Crystal  Symmetry  Case  Theory  Remark  Result  lab value
ilmenite nickel(II) titanate  -  +3% uniaxial deformation along [1-100]  DFT-r2SCAN  not the ground state  wavenumber of the lowest-lying optical phonon at the Brillouin zone centre (negative if imaginary) 189.8 1/cm  -
Ti5Mo  #2  -  OFR2  -  formation energy from the elements -0.02 eV atom⁻¹  -
orthorhombic nickel germanide  -  +3% axial strain along [010] at fixed cross-section  r2SCAN+rVV10  -  near-Fermi-level density of states (DOS, window half-width ≈ 0.2 eV) 0.307 states/eV per atom; uniaxial tensile stress (negative in compression) 6.103 GPa  -
La3FeBi  #160  -  DFT-r2SCAN  -  near-Fermi-level density of states (DOS, window half-width ≈ 0.4 eV) 0.721 states/eV per atom  -
TiNH  #216  lattice fixed to that of ZrNH  DFT-HSE06  -  theoretical energy band gap 1.29 eV  -
ZrPtPd2  #123  -  mBEEF  -  volume per atom 15.7 Å³ per atom  -
MoPt4  #87  -  mBEEF  -  formation energy from the elements -0.32 eV atom⁻¹  -
Pb3HgSe2Te2  P3m1  -  rev-vdW-DF2  doubtful  harmonic mean of the directional hole effective masses 0.208 m_0  -
Ta3NbV2C6  P3m1  -  DFT-HSE06  -  theoretical energy band gap 0.00 eV  -
Al5P4Sb  R3m  -  PET-OMAD-S (machine-learned potential)  without LO-TO splitting  ω_max(Γ) 448 1/cm  -
Co2FeAl  #225  -0.75% uniaxial deformation along [111]  DFT-PBEsol  without LO-TO splitting  ω_max(Γ) 370 1/cm  -
Sr2CdH6  #225  -  DFT-HSE06  -  theoretical minimum direct band gap 1.992 eV  -
rhombohedral BaTiO3  R3m  -0.8% biaxial strain in the (11-20) plane  BEEF-vdW  -  theoretical energy band gap 2.55 eV  BaTiO3 (P4mm): band gap = 3.1 eV (undoped, approximate)
ZrFeRhGa  F-43m  +1.5% biaxial strain in the (001) plane, other dimensions held  DFT-HSE06  -  E_strained − E_unstrained 8.882 meV/atom; mean in-plane stress (negative in compression) 6.310 GPa  -
InAl3PAs3  #25  -2% uniaxial deformation along [010]  DFT-r2SCAN  -  largest As–ligand distance in the first coordination shell 2.601 Å; mean lateral strain ε_lat 0.505 %  -
BaSrZn2SiGa  P3m1  on the lattice of BaSrZn2SiSn  DFT-PBEsol  -  intrinsic resistivity at 300 K 72.2 μΩ-cm  -
ScCuO2  #12  -  CAM-B3LYP  -  median of the optical transition energies 11.41 eV  -
VMnAl2  #216  -2% uniaxial deformation along [110]  optB86b-vdW  -  E_strained − E_unstrained 2.594 meV/atom; uniaxial tensile stress (negative in compression) -3.178 GPa  -
Tl2SrPb2Se4  #12  -  DFT-PBEsol  -  wavenumber of the lowest-lying optical phonon at the Brillouin zone centre (negative if imaginary) 19.14 1/cm  -
Si (silicon)  #206  -  DFT-PBEsol  -  volume per atom 18.0 Å³ per atom  volume = 18.26 Å³/atom (diffraction)
Be2Cd2STe3  Pmm2  -  PBEsol+D3(BJ)  -  effective mass of electrons 0.14 m_0  -
B3As2Sb  #119  P = 5 GPa  DFT-r2SCAN  without LO-TO splitting  ω_max(Γ) 723 1/cm  -
BaCdCO3F2  #176  lattice fixed to that of BaZnCO3F2  DFT-r2SCAN  without LO-TO splitting  ω_max(Γ) 1498 1/cm  -
Al3N2P  #119  -  PET-OMAD-S (machine-learned potential)  -  bulk modulus 143 GPa  -
AlB4N5  I-4m2  -  LAK  -  theoretical minimum direct band gap 4.726 eV  -
In4SbBi3  #215  -  DFT-PBEsol  -  wavenumber of the lowest-lying optical phonon at the Brillouin zone centre (negative if imaginary) 21.11 1/cm  -
CsKPdH2  #160  -  HSEsol  -  theoretical energy band gap 2.58 eV  -
Ag2CdSiSSe3  Cm  -1% biaxial strain in the (001) plane  DFT-HSE06  without LO-TO splitting  ω_max(Γ) 484 1/cm  -
NbAu2  #191  P = 12 GPa  DFT-HSE06  -  volume per atom 16.2 Å³ per atom  NbAu2 (P6/mmm) at ambient pressure: volume = 16.69 Å³/atom (diffraction)
CaTa2O6 (calcium metatantalate)  #12  -  DFT-HSE06  -  theoretical energy band gap 5.82 eV  CaTa2O6 (phase not stated): band gap = 4.0 eV
ZnInGaTe3S  P1  -  DFT-r2SCAN  -  formation energy from the elements -0.55 eV atom⁻¹  -
HgMgZn2SeTe3  Pm  -  DFT (LDA)  doubtful: it includes the strain energy of another functional's geometry  formation energy from the elements -0.45 eV atom⁻¹  -